Calculated properties

C2N4O4Se3 (space group C2/c); SevenNet-0+D3(BJ) (machine-learned potential); volume 16.5 Å³/atom
orthorhombic molybdenum copper boride (MoCu$_{2}$B$_{4}$) (space group #71); r²SCAN; volume 8.9 Å³/atom
monoclinic Sc$_{3}$InGa$_{2}$Al$_{4}$As$_{10}$ (space group #5); r²SCAN; volume 25.0 Å³/atom
tetragonal vanadium nitride (VN) (space group #109); PET-OMAD-S (machine-learned potential); volume 8.3 Å³/atom [experimental value: VN (Fm-3m): volume 8.77 Å³/atom (diffraction)]
cubic H$_{8}$N$_{2}$ClF (space group #216), at 5 GPa; BEEF-vdW; volume 7.4 Å³/atom
hexagonal niobium indium gallium carbide (Nb$_{4}$InGaC$_{2}$) (space group #187); PET-MAD-S 1.6 (machine-learned potential); volume 15.2 Å³/atom
Ba5Bi2OTe (space group P4/mmm); MACE-MPA-0 (machine-learned potential); volume 40.4 Å³/atom
monoclinic hafnium titanium selenide (HfTi$_{2}$Se$_{6}$) (space group #12), -0.8% biaxial strain in the (001) plane; PBEsol; volume 22.8 Å³/atom
orthorhombic barium tin arsenide (Ba$_{2}$SnAs$_{2}$) (space group #71); r²SCAN; volume 30.9 Å³/atom
A15 Ti$_{3}$Ir; GAM; volume 15.8 Å³/atom [experimental value: volume 15.71 Å³/atom (diffraction)]
monoclinic intermetallic Ta$_{8}$Nb$_{3}$ (space group #12), -3% biaxial strain in the (001) plane; SevenNet-l3i5 (machine-learned potential); volume 18.2 Å³/atom
tetragonal intermetallic MnFe$_{6}$Co (space group #123), +1.5% uniaxial strain along [001]; PBEsol; volume 10.9 Å³/atom
tetragonal intermetallic Ag$_{6}$ZnGa (space group #123); HISS; volume 17.1 Å³/atom
Mg3ZnSe2Te2 (space group R3m); PBEsol; volume 28.3 Å³/atom
YAlTa2O8 (space group I-4); SevenNet-l3i5 (machine-learned potential); volume 11.1 Å³/atom
HoFe3Cu2 (space group P6/mmm); MACE-MPA-0 (machine-learned potential); volume 14.8 Å³/atom
CCl3F3Si (space group C2/m), at 3 GPa; r2SCAN+D3(BJ); volume 17.3 Å³/atom [experimental value: CCl3F3Si (C2/m) at ambient pressure: volume 21.24 Å³/atom (diffraction)]
tetragonal K$_{2}$MgCl$_{2}$I$_{2}$ (space group #139), at 1.5 GPa; WC; volume 29.2 Å³/atom
hexagonal tungsten sulfide (WS$_{2}$) (space group #187), -0.75% biaxial strain in the (0001) plane; CHGNet 0.3.0+D3(BJ) (machine-learned potential); volume 17.8 Å³/atom [experimental value: unstrained WS2 (R3m): volume 17.74 Å³/atom (diffraction)]
orthorhombic intermetallic V$_{11}$Ni (space group #71); r2SCAN+rVV10; volume 12.9 Å³/atom
ZnGeO$_{3}$ ilmenite; MACE-MPA-0 (machine-learned potential); volume 10.3 Å³/atom
trigonal molybdenum chromium aluminum carbide (MoCr$_{3}$Al$_{2}$C$_{2}$) (space group #156), +0.5% biaxial strain in the (10-10) plane; HSEsol; volume 11.2 Å³/atom
triclinic H$_{3}$Se$_{2}$ (space group #1), at 2 GPa; HSE06+D3; volume 15.3 Å³/atom
monoclinic C$_{2}$H$_{6}$Br$_{2}$SSe (space group #14), at 1 GPa; r2SCAN+D3(BJ); volume 14.0 Å³/atom [experimental value: C2H6Br2SSe (P21/c) at ambient pressure: volume 14.88 Å³/atom (100 K, diffraction)]